Simulation summary

CHGNet 0.3.0 (machine-learned potential) run on orthorhombic molybdenum hemicarbide, at 7.5 GPa finished: volume = 12.3 Å³ per atom
HSE06@PBE run on InGaS2, two-dimensional crystal finished: calculated band gap = 2.57 eV
DFT (PBE) run on hexagonal LaBr3 in P63/m finished: calculated band gap = 3.16 eV [lab value: band gap 5.9 eV]
HSE06 hybrid DFT run on MgHgZnS3 in P3m1, #156, -0.8% isotropic strain within the (0001) plane finished: calculated band gap = 1.98 eV
PET-OMAD-S (machine-learned potential) run on elemental antimony in Pm-3m, #221 finished: volume = 28.7 Å³ per atom [lab value: volume 31.55 Å³/atom (diffraction)]
PBE+D3(BJ) run on ZnGeN2 in R3m finished: volume = 11.8 Å³ per atom [lab value: ZnGeN2 (Pna21): volume 11.40 Å³/atom (diffraction)]
rev-vdW-DF2 run on Ge3Cl8 in P2_1/c, #14, +0.8% uniaxial deformation along [010] (remark: doubtful) finished: mean electron mass = 1.45 electron masses
DFT (PBEsol) run on T′-lanthanum copper oxide in I4/mmm, #139, +1.2% uniaxial deformation along [110] finished: energy relative to the unstrained cell = 1.454 meV/atom
PBE+D3(BJ) run on Mg2PI in R3m, #160 finished: mean electron mass = 0.19 electron masses
r2SCAN meta-GGA run on Ca2Cu in Pnma, #62 finished: calculated band gap = 0.00 eV
PET-OMAD-S (machine-learned potential) run on In2GaAs2Sb in P3m1, +1.8% shear strain between [1-100] and [0001] finished: energy relative to the unstrained cell = 0.557 meV/atom, shear stress = 0.354 GPa
DFT (PBE) run on FeSb2O4 in P4_2/mbc, #135 finished: net moment = 0.57 μB per atom
DFT (PBE) run on β-quartz silicon(IV) oxide, +4.5% biaxial strain in (0001), no Poisson relaxation finished: lowest optical phonon at the zone centre (negative if imaginary) = 128.1 cm⁻¹
r2SCAN meta-GGA run on HfZr3O8 in P-42m (remark: without LO-TO splitting) finished: top optical phonon = 720 cm⁻¹
PBE+D3(BJ) run on P-aurous bromide, -2.25% uniaxial deformation along [100] (remark: doubtful) finished: hole mass (harmonic mean over directions) = 0.709 m_e
DFT-LDA run on In2GaAlN4 in Pm, #6 finished: hole mass (harmonic mean over directions) = 0.353 m_e
MACE-MPA-0 (machine-learned potential) run on α-tungsten hemicarbide in P-3m1, #164, +1.6% isotropic strain within the (0001) plane finished: volume = 12.8 Å³ per atom
DFT (PBE) run on GaAl3N4 in P3m1, #156 finished: static permittivity = 9.2
PET-OMat-S+D3(BJ) (machine-learned potential) run on K4PbCTe in R3m, #160 (remark: without LO-TO splitting) finished: top optical phonon = 625 cm⁻¹
PET-OMat-S (machine-learned potential) run on In2GaAs3 in Imm2 finished: volume = 27.6 Å³ per atom
DFT (PBEsol) run on Pt2SiGe in Pmc2_1, #26, with the lattice vectors of Ni2SiGe finished: mean distance to the nearest neighbour = 2.337 Å, mean distance from the Pt site to its 10 nearest neighbours = 2.510 Å
DFT (PBEsol) run on ThIrGa in P-62m, #189 finished: density of states within about 0.2 eV of the Fermi level = 0.598 states/eV per atom
DFT (PBE) run on TiNi5 in F-43m (remark: doubtful: it includes the strain energy of another functional's geometry) finished: energy of formation = -0.19 eV per atom
MACE-MPA-0 (machine-learned potential) run on Co2Ni2GeSi3 in Pm, -2% uniaxial strain along [001] finished: volume = 12.2 Å³ per atom
DFT (PBE) run on MgGeN2 in P3m1, +0.5% biaxial strain in the (0001) plane finished: energy relative to the unstrained cell = 0.480 meV/atom, mean in-plane stress, positive in tension = 1.457 GPa
DFT (PBEsol) run on GeMoS4 in Imma, #74 finished: density of states within about 0.4 eV of the Fermi level = 0.446 states/eV per atom
DFT (PBEsol) run on Co4GeSi in P-6m2, #187, at 6 GPa finished: volume = 10.5 Å³ per atom
PBE+U run on Eu2IrZn2Al9 in Cmcm, #63 finished: energy of formation = -0.34 eV per atom
PET-OMAD-S (machine-learned potential) run on rock-salt indium monoarsenide finished: volume = 22.6 Å³ per atom [lab value: InAs (F-43m): volume 27.79 Å³/atom (diffraction)]
DFT (PBEsol) run on In5Al2N5Sb2 in R3m finished: volume = 18.1 Å³ per atom
DFT (PBE) run on Sr2MgWO6 in I4/m, +1.6% uniaxial strain along [001], other dimensions held (remark: doubtful) finished: hole mass (harmonic mean over directions) = 2.016 m_e
PBE+U run on CoZnO2 in Cm, #8, -2.25% biaxial strain in (001), no Poisson relaxation finished: largest spin moment on one atom = 2.495 μB